Al3 Rh2 [No. 164] by MACE-MPA-0 (machine-learned potential) => mean atomic volume 15.7 Å³/atom
SbNO [Cc], -0.5% biaxial strain in the (001) plane by BEEF-vdW => mean atomic volume 20.8 Å³/atom
GeSi5 [I-4m2], -1.6% uniaxial strain along [001] by PET-OMat-S (machine-learned potential) => mean atomic volume 20.7 Å³/atom
platinum [No. 225], +1% uniaxial strain along [001] by PET-OMat-S (machine-learned potential) => mean atomic volume 15.6 Å³/atom; vs expt.: unstrained Pt (Fm-3m): volume 15.08 Å³/atom (diffraction)